rVV10 run on monoclinic C4H2N4S4 (space group C2/c, No. 15), at 1.5 GPa (remark: doubtful: two programs disagree under rVV10) finished: mean electron effective mass = 2.36 electron masses
PBEsol run on AlGaTe2 (space group P4/nmm), -1.5% biaxial strain in the (001) plane finished: energy relative to the unstrained cell = 5.136 meV/atom, mean in-plane stress, positive in tension = -2.295 GPa
r2SCAN run on hexagonal Au3CuNi8 (space group P-6m2, No. 187), at 3 GPa finished: theoretical band gap = 0.00 eV
r2SCAN+SOC run on tetragonal ordered Hf0.5Ti1.5N (space group P4mm, No. 99) finished: density of states within about 0.2 eV of the Fermi level = 0.460 states/eV per atom
r2SCAN run on orthorhombic Ag9Pt (space group Pmmm, No. 47) finished: formation energy = 0.00 eV per atom
PBEsol run on monoclinic CuNiPt10 (space group P2/m, No. 10) finished: density of states within about 0.4 eV of the Fermi level = 1.083 states/eV per atom, spin polarisation near the Fermi level = -7.42 %, largest spin moment on one atom = 0.693 μB
AM05 run on rhombohedral Cu6Ge (space group R-3m, No. 166) finished: density of states within about 0.2 eV of the Fermi level = 0.286 states/eV per atom
HSE06+D3(BJ) run on orthorhombic GeS (space group Imma, No. 74), at 1.5 GPa finished: theoretical smallest direct gap = 1.042 eV [experiment: GeS (Pnma) at ambient pressure: smallest direct gap 1.6 eV (single crystal, room-temperature absorption)]
HISS run on K5AgO2Se (space group P4/mmm) finished: theoretical smallest direct gap = 3.384 eV, hole mass (harmonic mean over directions) = 1.591 m_e
r2SCAN+D3(BJ) run on monoclinic C10H4N2S2 (space group P21/c, No. 14), +1% biaxial strain in the (010) plane finished: longest distance from S to its first shell of neighbours = 1.729 Å
rigid-ion Morse (force field) run on trigonal Mg4O8SiSn (space group P3m1, No. 156), +1% uniaxial strain along [1-100] finished: volume = 11.6 Å³ per atom
PBEsol run on Co4AgFe (space group Pmm2) finished: lowest optical phonon at the zone centre (negative if imaginary) = 82.15 cm⁻¹
PBEsol run on K3AlF6 (space group Fm-3m) finished: volume = 15.7 Å³ per atom
MS2 run on RhCuAl4 (space group C2/m) finished: density of states within about 0.2 eV of the Fermi level = 0.296 states/eV per atom
r2SCAN run on tetragonal Br5Cs2HfI (space group I4mm, No. 107), +1% biaxial strain in the (110) plane (remark: doubtful) finished: mean electron effective mass = 1.58 electron masses
PBEsol run on chalcopyrite CuAlS2 (space group I-42d), -1% biaxial strain in the (110) plane finished: onset of strong absorption (10 per μm) = 2.989 eV, reflectance at 589 nm = 25.02 %, refractive index at 589 nm = 2.999, extinction coefficient at 589 nm = 0.089, refractive index at 193 nm = 3.074, extinction coefficient at 193 nm = 1.637 [experiment: unstrained CuAlS2 (chalcopyrite, I-42d): refractive index 2.4]
r2SCAN run on tetragonal Au2S4SiZn (space group I-4, No. 82) (remark: without LO-TO splitting) finished: highest zone-center phonon frequency = 477 cm⁻¹
r2SCAN+D3(BJ) run on orthorhombic Au4BiHf4Sb3 (space group Fmm2, No. 42) finished: volume = 23.4 Å³ per atom
r2SCAN run on wurtzite InSb, +2.4% uniaxial strain along [0001] finished: theoretical band gap = 0.00 eV [experiment: unstrained InSb (sphalerite, F-43m): band gap 0.18 eV (at Γ)]
PBEsol run on orthorhombic CuPd7 (space group Fmmm, No. 69) finished: elastic Debye temperature = 295.6 K
r2SCAN run on CsCaSbCl6 (space group P312), +1% biaxial strain in the (0001) plane finished: volume = 36.8 Å³ per atom
HSE06 run on tetragonal Al5LaSr4 (space group P4/mmm, No. 123), on the lattice of Sr4Mg5La finished: theoretical band gap = 0.00 eV
HSE06+D3(BJ) run on CH3Cl (space group P21/c), at 2 GPa finished: mean electron effective mass = 1.59 electron masses
MACE-MPA-0 (machine-learned potential) run on tetragonal Au2Cu2La (space group I4/mmm, No. 139) finished: lowest optical phonon at the zone centre (negative if imaginary) = 43.22 cm⁻¹
PET-OMat-S (machine-learned potential) run on orthorhombic Bi4NiPd3Zr4 (space group Fmm2, No. 42) (remark: doubtful: it includes the strain energy of another functional's geometry) finished: formation energy = -0.43 eV per atom
MACE-MPA-0 (machine-learned potential) run on V3Re4Si (space group Pmmm) finished: lowest optical phonon at the zone centre (negative if imaginary) = 87.96 cm⁻¹
HSE06 run on cubic BaFeO3 finished: density of states within about 0.2 eV of the Fermi level = 0.075 states/eV per atom, spin polarisation near the Fermi level = 99.99 %, largest spin moment on one atom = 3.750 μB
r2SCAN+D3(BJ) run on TeBiCl (space group P3m1) finished: formation energy = -0.70 eV per atom [experiment: TeBiCl (P63mc): formation enthalpy -165.2 kJ/mol (298 K, from decomposition vapour pressure data)]
PET-OMat-S (machine-learned potential) run on cubic CuPtScZn (space group F-43m, No. 216) finished: formation energy = -0.62 eV per atom
SevenNet-l3i5 (machine-learned potential) run on rhombohedral FeLa2Te (space group R-3m, No. 166) finished: volume = 30.4 Å³ per atom
PBEsol run on BaSrH2Br4 (space group P1), P1 order with 58% unlike pairs finished: theoretical band gap = 4.50 eV
SevenNet-l3i5 (machine-learned potential) run on BaY2N2 (space group I4/mmm) (remark: without LO-TO splitting) finished: highest zone-center phonon frequency = 436 cm⁻¹